DFT results

Crystal; Symmetry; System; Theory; Remark; Result; measured
Pb₂Ti₂P₃Cl₃; P-6m2; at a pressure of 1.5 GPa; r2SCAN; -; volume 20 Å3/atom; -
TiReTe₄; P-6m2; at a pressure of 0.5 GPa; r2SCAN+rVV10; -; net magnetization 0.1 μB/atom; -
B2 cobalt aluminide; -; at a pressure of 12 GPa; LDA; -; "mean density of states in a window of roughly ±0.2 eV centred on EF 0.365 states/eV per atom; ⟨vF⟩ 3.186 10⁵ m/s"; -
NbVO₅; Cm; (001) biaxial strain, ε = -1.5%; rev-vdW-DF2; -; CBM effective mass 1.48 m_0; -
Zn2SeTe; P3m1; +3% uniaxial strain along [0001]; PBE; -; calculated Eg (direct) 0.310 eV; unstrained ZnSe0.5Te0.5 (alloy, F-43m): band gap 2.3 eV
MgZn₃O₄; Pm; (010) biaxial strain, ε = +0.75%; r2SCAN; -; "direction-averaged hole mass mh (harmonic mean) 0.766 m_0; strain energy 0.926 meV per atom; mean in-plane stress σ∥ (positive = tensile) 1.756 GPa"; -
MgHfO3; I4/mcm; -; mBJ; doubtful; direction-averaged hole mass mh (harmonic mean) 1.188 m_0; -
Cs₂BaPbCl₆; P4/mmm; at a pressure of 6 GPa; PBE; -; ΔV/V0 -17.93 %; -
GeSi₂O₆; C2; -; rigid-ion Morse (force field); -; volume 14 Å3/atom; -
rubidium hexafluorostannate; P-3m1; fixed Rb₂GeF₆ cell; PBE; -; "lowest optical phonon frequency at Γ (imaginary shown as negative) 62.77 1/cm; mean clamped-ion dielectric constant 2.178; orientationally averaged refractive index in the long-wavelength limit 1.476; Δn (ne − no) -0.014"; -
titania; P3₂21; uniaxial strain ε = -0.8% along [1-100]; r2SCAN; -; CBM effective mass 1.21 m_0; unstrained TiO2 (anatase, I41/amd): electron mass 1 m_e (single crystal)
HfPdCo2Si4; Pm; at 8 GPa; PET-MAD-S 1.6 (machine-learned potential); -; volume 13 Å3/atom; -
potassium metasilicate; C2/c; -; rev-vdW-DF2; -; calculated Eg (direct) 2.650 eV; -
InGaAlP₃; Imm2; -; PET-OMAD-S (machine-learned potential); -; "VRH shear modulus G 36.39 GPa; polycrystalline Young's modulus (Hill) 93.88 GPa; Voigt-Reuss-Hill Poisson ratio ν_VRH 0.290; Vickers hardness predicted by an empirical model 5.494 GPa; longitudinal wave velocity of the polycrystalline aggregate 5.655 km/s; isotropic aggregate VS 3.075 km/s"; -
GeSiO₄; Cmmm; (001) biaxial strain, ε = +3%; LDA; without LO-TO splitting; ω_max(Γ) 839 1/cm; -
zinc blende boron arsenide; -; -; HSE03; -; calculated band gap 1.7 eV; band gap 1.81 eV (cubic)
InS; P-6m2; -1.5% biaxial strain in the (0001) plane; PBE; -; calculated band gap 1.0 eV; unstrained InS (β, orthorhombic, Pnnm): band gap 2.07 eV (indirect)
CuAl₃; Pm-3m; -; MACE-MPA-0 (machine-learned potential); -; incompressibility 91 GPa; -
Ba₂FeVO₆; Pmm2; -; PBEsol; -; "length of lattice vector a 3.847 Å; cell length b 8.044 Å; unit-cell parameter c 3.958 Å; density ρ 6.473 g/cm3; average nearest-neighbour interatomic distance 2.031 Å; d_min(V–first shell) 1.714 Å"; -
SrZn₂Sb₂; P-3m1; -; r2SCAN; -; "length of lattice vector a 4.514 Å; unit-cell parameter c 7.737 Å; density ρ 5.617 g/cm3; average nearest-neighbour interatomic distance 2.837 Å"; a = 4.5, c = 7.716 Å (diffraction)
In₅PAs₂Sb₂; R3m; (0001) biaxial strain, ε = -3%; PBE; -; volume 30 Å3/atom; -
hcp elemental silver; P6₃/mmc; -3.6% biaxial strain in (0001), no Poisson relaxation; GFN1-xTB (tight binding); without LO-TO splitting; ω_max(Γ) 186 1/cm; -
SrPd₂As₂; I4/mmm; -; r2SCAN; -; "density ρ 7.501 g/cm3; average nearest-neighbour interatomic distance 2.716 Å; length of lattice vector a 4.396 Å; unit-cell parameter c 10.32 Å; average of the 5 shortest interatomic distances from the As site 2.555 Å"; a = 4.376, c = 10.167 Å (ThCr2Si2-type, collapsed tetragonal, powder XRD)
MgZn₄O₈; F-43m; -; LDA; doubtful; mean density of states in a window of roughly ±0.4 eV centred on EF 1.217 states/eV per atom; -
Pb₃Zr₂O₇; I4/mmm; -; LAK; -; calculated Eg (direct) 2.649 eV; -
ZnTe; P63mc; -; PBEsol; -; "length of lattice vector a 4.286 Å; unit-cell parameter c 14.05 Å; density ρ 5.734 g/cm3; average nearest-neighbour interatomic distance 2.625 Å"; ZnTe (sphalerite type, F-43m): density 5.641 g/cm³ (298 K, X-ray diffraction)
TiW; Cmmm; +1% biaxial strain in the (001) plane; EAM (force field); -; "strain energy 3.891 meV per atom; mean in-plane stress σ∥ (positive = tensile) 3.670 GPa"; -
RbLiTa2O6; Amm2; -; PBE; -; "density ρ 6.969 g/cm3; average nearest-neighbour interatomic distance 2.023 Å; length of lattice vector a 7.974 Å; cell length b 5.677 Å; unit-cell parameter c 5.793 Å; average of the 12 shortest interatomic distances from the Rb site 2.897 Å"; -
copper(II) tungstate; P-1; (010) biaxial strain, ε = +3%; HSE06; -; net magnetization 0.2 μB/atom; -
MnRuAs; P-62m; -1.5% biaxial strain in the (0001) plane; LAK; -; volume 15 Å3/atom; unstrained MnRuAs (P-62m): volume 14.76 Å³/atom (diffraction)
GeGaSbTe₄; -; nanosheet, +1.2% in-plane biaxial strain; PBE; doubtful; electron affinity 5.0 eV; -
rubidium triiodide; I4/mmm; -; PBEsol; -; "density ρ 4.739 g/cm3; average nearest-neighbour interatomic distance 3.350 Å; length of lattice vector a 4.737 Å; unit-cell parameter c 14.56 Å; average of the 4 shortest interatomic distances from the I site 3.350 Å"; -